Simulation summary

According to AM05, InIrLi2 [I4/mmm] has a formation energy per atom of -0.13 eV per atom.

At the PBEsol level, Ta2VO6 [P42/mnm] (remark: not the ground state) shows a R at 589 nm of 12.23 %, an index of refraction n for 589 nm light of 1.716 and an index of refraction n for 193 nm light of 2.047.

According to HSE06, Al4NP2As [P3m1] has a calculated Eg^dir of 0.593 eV.

According to SevenNet-l3i5 (machine-learned potential), Sc2TeSe [P1] has an average volume per atom of 23.2 Å^3/atom.

At the HSE06+D3 level, C14H6Mn2O6 [P-1] (3 GPa) shows a calculated Eg^dir of 3.958 eV.

At the Tersoff (force field) level, 8H-carborundum [P63mc] shows an average volume per atom of 10.4 Å^3/atom. Experiment gives it a volume of 10.34 Å³/atom (8-layer polytype, diffraction).

According to MACE-MPA-0 (machine-learned potential), Ru3Al2Si [Cmmm] (ε_biax = +4.5% in the (100) plane, all other strains zero) has a strain energy of 74.98 meV atom⁻¹ and an average in-plane stress (σxx + σyy)/2 (tensile > 0) of 17.82 GPa.

At the r2SCAN level, perovskite yttrium orthoscandate (+1.5% [100] uniaxial strain) shows a lattice parameter a of 5.810 Å, a cell length b of 7.878 Å, a cell parameter along the c axis of 5.409 Å, a ρ_calc of 4.879 g/cc, an average distance from each atom to its closest neighbor of 2.123 Å and a minimum distance from Sc to its nearest neighbors of 2.091 Å. Experimentally, unstrained YScO3 (perovskite, Pnma) has a density of 4.931 g/cm³ (from unit-cell volume).

According to PBEsol+D3, C3BrN [P21/m] has a conduction-band effective mass of 0.80 m0.

According to PBEsol, RbZnCrF6 [P312] has a bulk modulus of 39 GPa.

According to vdW-DF3-opt1, Sr2Ca2Mg2P2BiSb [Cm] (remark: doubtful: it includes the strain energy of another functional's geometry) has a formation energy per atom of -1.04 eV per atom.

At the HSE06 level, CaZn2Ga [R-3m] (on the lattice of CaCu2Ga) shows a near-Fermi-level density of states (DOS, window half-width ≈ 0.2 eV) of 0.349 states/eV per atom, an avg. Fermi velocity vF of 8.018 10⁵ m/s, a Voigt–Reuss–Hill shear modulus of 27.04 GPa, an aggregate Young's modulus Y (VRH) of 70.86 GPa, an elastic constant C11 of 144.1 GPa and an elastic constant C12 of 44.79 GPa.

According to MS0, Ni3Cu2Ga [Cmmm] (+1% [001] uniaxial strain) has a near-Fermi-level density of states (DOS, window half-width ≈ 0.2 eV) of 0.581 states/eV per atom.

At the PET-OMat-S+D3(BJ) (machine-learned potential) level, Li2HgSiS2Se2 [Fmm2] (remark: without LO-TO splitting) shows a highest-frequency Γ mode without LO–TO splitting of 492 cm^-1.

According to PET-OMat-S (machine-learned potential), tetragonal trilead tetraoxide (-3.6% [110] uniaxial strain) has an average volume per atom of 19.3 Å^3/atom. When unstrained Pb3O4 (P42/mbc) is measured, the volume is 18.20 Å³/atom (293 K, diffraction).

According to PBEsol+SOC, Pd2Co3In3 [P-62m] has a net magnetization of 0.52 μB per atom.